First-principles data

Within TPSSh, trigonal S2Se2SnTi (space group #156) (under an applied pressure of 8 GPa) (remark: doubtful: the gap is so narrow that the bands may be crossed or inverted) is found to have a theoretical bandgap of 0.13 eV. Zr6InSi (space group Pm-3) was studied in rSCAN, where its theoretical bandgap equals 0.00 eV. rhombohedral AlLa2LuS6 (space group #146) was studied in DFT-r2SCAN, where its theoretical bandgap equals 2.45 eV. Within DFT-HSE06, monoclinic InTe2Y (space group #8) is found to have a theoretical bandgap of 0.51 eV. Experimentally, MgO4W (wolframite, monoclinic, P2/c) has a band gap of 4.06 eV. tetragonal MgO4W (space group #88) was studied in HISS, where its theoretical bandgap equals 5.23 eV. tetragonal AlAuSe2 (space group #122) (using the AgAlSe2 cell parameters) was studied in DFT-HSE06, where its theoretical bandgap equals 1.11 eV. In experiments on Si0.5Ge0.5 (alloy, amorphous), the optical gap is 1.43 eV (film, hydrogenated a-Si,Ge:H, about 50 at.% Ge, magnetron sputtered, Tauc plot). Within DFT-PBEsol, trigonal ordered Si0.5Ge0.5 (space group #156) (under biaxial strain of +4.5% in the (0001) plane, other dimensions fixed) is found to have a theoretical bandgap of 0.00 eV. Within DFT-HSE06, tetragonal I2K2LiORb (space group #107) is found to have a theoretical bandgap of 3.01 eV. When unstrained O4SiZn2 (willemite, R-3) is measured, the band gap is 5.4 eV. Within mBEEF, tetragonal O4SiZn2 (space group #121) (+1% uniaxial deformation along [001]) is found to have a theoretical bandgap of 3.45 eV. Within HISS, tetragonal ordered HgSn0.5Ge0.5P2 (space group #82) is found to have a theoretical bandgap of 1.11 eV. Within MS-PBEl, monoclinic AlLiO8Se2 (space group #12) is found to have a theoretical bandgap of 3.50 eV. As measured, ZnTiO3 (R-3) has a band gap of 3.1 eV. ilmenite-type ZnTiO3 (space group R-3) was studied in GW (G₀W₀@HSE06), where its theoretical bandgap equals 5.37 eV. monoclinic ordered Hf0.5Ti0.5Te3 (space group #6) was studied in r²SCAN+D3(BJ)-ATM, where its theoretical bandgap equals 0.00 eV. Within DFT-HSE06, orthorhombic AuCa2Mg (space group #65) is found to have a theoretical bandgap of 0.00 eV. Within HSEsol, hexagonal BaGeZn (space group #194) ((0001) in-plane biaxial strain of +0.8%) is found to have a theoretical bandgap of 0.00 eV. Experiment gives Zn0.5Cd0.5S0.5Se0.5 (wurtzite, P63mc) a band gap of 2.45 eV (film, 300 K, optical transmission). monoclinic ordered Zn0.5Cd0.5S0.5Se0.5 (space group #8) was studied in TASK, where its theoretical bandgap equals 2.62 eV.